Formula; Symmetry; Case; Method; Remark; Volume [Å³/atom]; observed
TlInAl2Po4; No. 124; -; DFT-r2SCAN; -; 34; -
Se; Cmme; at 3 GPa; optB88-vdW; -; 27; Se (P21/c) at ambient pressure: volume = 30.13 Å³/atom (diffraction)
MoSe2; C2/m; at 2 GPa; optPBE-vdW; -; 21; -
In4NAs2Sb; No. 160; under uniaxial strain of -3% in the [0001] direction; DFT-r2SCAN; -; 26; -
ZrTeSe4; No. 12; -; HSE06+D3; -; 27; -
C3Br6; No. 2; -; PET-OMAD-S+D3(BJ) (machine-learned potential); -; 23; -
dimercury difluoride; No. 139; at 1.5 GPa; vdW-DF-cx; -; 17; HgF (I4/mmm) at ambient pressure: volume = 18.25 Å³/atom (diffraction)
MgCuZn2O4; No. 121; at 6 GPa; DFT-r2SCAN; -; 11; -
Zr2VNi4Si4; Imm2; -; MACE-MPA-0 (machine-learned potential); -; 14; -
Ca2LaPt2PdGe3; No. 38; -; PET-OMat-S (machine-learned potential); -; 21; -
CoPt5; No. 123; -; MACE-MPA-0 (machine-learned potential); -; 15; -
PtAg; No. 221; -; mBEEF; -; 16; -
CaMgAuSi2; No. 119; -; MACE-MPA-0 (machine-learned potential); -; 19; -
sodium lanthanum titanate; No. 123; -; PET-MAD-S 1.6 (machine-learned potential); -; 12; -
Pb2MgSe3; No. 71; -; DFT (LDA); -; 25; -
molybdenum digermanide; No. 180; (0001) biaxial strain, ε = -0.75%; r2SCAN0; -; 14; unstrained MoGe2 (Pnma): volume = 15.65 Å³/atom (diffraction)
Ge5Si5C4; No. 160; at 8 GPa; DFT-PBEsol; -; 14; -
CsMgBiBr6; P-31c; -; DFT-PBEsol; -; 39; -
Cu2HgSiSe4; No. 121; -; DFT-r2SCAN; -; 23; -
Ni3Cu2Ga; No. 65; under uniaxial strain of +2% in the [001] direction; DFT-PBEsol; -; 11; -
C6HF5O; Cc; -2% uniaxial strain along [100]; HSE06+D3(BJ); doubtful: the cell isn't fully relaxed; 12; unstrained C6HF5O (Cc): volume = 12.02 Å³/atom (292 K, diffraction)
YO2; No. 136; -; DFT-r2SCAN; -; 16; YO2 (P21/c): volume = 17.16 Å³/atom (diffraction)
W4S3Se5; No. 6; (001) biaxial strain, ε = +1.6%; PET-MAD-S 1.6+D3(BJ) (machine-learned potential); -; 20; -
SnSi4; Imm2; -; PET-OMAD-S (machine-learned potential); -; 22; -